Crystal, Space group, System, Method, Remark, Result, observed
TaMo₂S₅Se, Cm, -, PBE+D3(BJ), -, volume 17.9 Å³/atom, -
AlNO₄, I-4, -, DFT-PBEsol, doubtful: it includes the strain energy of another functional's geometry, formation energy -1.13 eV/atom, -
Zr₄MoC₅, R-3m, "Se substituting for C (SeC) (site 3 of 3), Se doping level: 6.67%", DFT-PBE, -, lattice constant a 3.326 Å; lattice constant c 40.77 Å; mean distance from the doped site to its 6 nearest neighbours 2.624 Å; change in volume per atom 4.590 %, -
Ta3AlC2, P63/mmc, "Zr substituting for Ta (3-fold site), 5.56% Zr", DFT (r2SCAN), -, density of states within about 0.4 eV of the Fermi level 0.217 states/eV per atom, -
In₂TeS, -, two-dimensional (2D) nanosheet, DFT-PBEsol, doubtful, ionization potential 5.49 eV, -
Ti₂NbAl₃, P-3m1, -, MACE-MPA-0 (machine-learned potential), -, volume 16.5 Å³/atom, -
IrGa₃ (100) surface, P4₂/mnm, 6.5 Å slab, DFT (r2SCAN), -, work function 4.30 eV, -
LiMoC₂ (11-20) surface, R-3m, 6.1 Å slab, DFT (r2SCAN), -, work function 4.60 eV, -
KMgSb (100) surface, P4/nmm, 19.4 Å slab, r2SCAN+rVV10, -, electron affinity 2.40 eV, -
lonsdaleite-type elemental tin, -, -, r2SCAN+SOC, -, density of states within about 0.2 eV of the Fermi level 0.029 states/eV per atom, -
Si₂GeSn, P-6m2, "Pb substituting for Sn (PbSn), 1 out of 8", DFT (r2SCAN), -, substitution energy 0.62 eV, -
CsNiCl3-type cesium cadmium tribromide (10-10) surface, -, 13.2 Å slab, DFT (r2SCAN), -, ionization potential 6.08 eV, -
Cu2NiSnSe4, I-4, "Ga substituting for Sn, 1 in 4", PET-OMat-S (machine-learned potential), -, substitution energy -0.44 eV, -
Si₆GeCSn₄, Pm, "Al substituting for Si (AlSi) (site 2 of 6), Al doping level: 8.33%", DFT (r2SCAN), doubtful, density of states within about 0.4 eV of the Fermi level 0.148 states/eV per atom, -
ZrTiCu2, P4/mmm, "(110) surface, 8.9 Å film", DFT-PBE, -, mean distance to the nearest neighbour 2.579 Å; distance between the film's outermost nuclei 6.951 Å; shortest distance between two atoms 2.503 Å, -
WSSe, -, "neutral Se antisite on the S site (SeS) in a sheet, 36-atom supercell, elemental reference states", PET-OMat-S (machine-learned potential), -, formation energy 0.37 eV, -
NbSiC2, P3m1, "(11-20) surface, 4.8 Å film", DFT-PBE, -, calculated band gap 0.36 eV, -
AgPdZn₂, P2/m, -, DFT-PBEsol, -, density 9.751 g/cm³; mean distance to the nearest neighbour 2.658 Å; mean distance from Ag to its 12 nearest neighbours 2.755 Å; mean distance from Pd to its 12 nearest neighbours 2.755 Å, -
willemite-II trisilicon tetranitride, I-43d, "Ga substituting for Si (GaSi), 1 out of 12", DFT-PBEsol, -, lattice constant a 6.501 Å; mean distance from the doped site to its 4 nearest neighbours 1.900 Å; change in volume per atom 2.083 %, -
elemental silicon-II, -, "In at a substitutional site (InSi), In doping level: 6.25%", PBE+D2, doubtful: it relaxed to a cell whose proportions differ from the given one's by over 8%, density of states within about 0.4 eV of the Fermi level 0.285 states/eV per atom, -
rock-salt tin(II) selenide (001) surface, Fm-3m, 9.1 Å slab, hybrid DFT (HSE06), -, ionization potential 4.40 eV, "SnSe (orthorhombic (GeS-type, Pnma)): ionisation energy 4.92 eV ((100) face, XPS secondary cut-off)"
CoNiSi₄, P4/mmm, "Mn substituting for Ni (MnNi), 1 out of 4", DFT-PBE, -, lattice constant a 3.805 Å; lattice constant c 5.409 Å; mean distance from the doped site to its 8 nearest neighbours 2.331 Å; change in volume per atom 0.429 %, -
TlGaS2, P3m1, "sheet, 2 layers", PBE+D3(BJ), doubtful, electron affinity 6.13 eV, -
Cd2AsBr, P3m1, "(11-20) surface, 6.7 Å film", PBEsol+D3(BJ), -, ionization potential 5.30 eV, -
SiGeO₄, C222₁, -, DFT-PBEsol, -, mean electronic relative permittivity 2.580; long-wavelength refractive index (mean over directions) 1.606, -
PdNiGaAs, Pmn21, "(100) surface, 3.5 Å film", DFT-PBEsol, -, density of states within about 0.2 eV of the Fermi level 0.449 states/eV per atom, -
TiTaGeSi₃ (100) surface, C2, 4.3 Å slab, RPBE, doubtful: it includes the strain energy of another functional's geometry, surface energy 1.39 J/m2, -
Pt₄AlGa₇, P-43m, -, DFT-PBEsol, -, bulk modulus 136 GPa, -
Ag, Fm-3m, "(001) surface, 8.3 Å film", DFT-PBE, -, calculated band gap 0.00 eV, "bulk Ag (Fm-3m): band gap 0 eV (a metal, no gap)"
Ga₆PN₅, Cm, -, DFT (r2SCAN), -, highest zone-centre vibration of the computed cell 781.6 cm⁻¹; energy of mixing from GaP and GaN in the R-3m structure 47.77 meV/atom, -
In2SeS, Pmn21, -, PET-MAD-S 1.6 (machine-learned potential), -, volume 26.2 Å³/atom, -
CuInTe2, P-4m2, "sheet, 1 layer", PET-OMat-S+D3(BJ) (machine-learned potential), -, cleavage energy 0.48 J/m2, -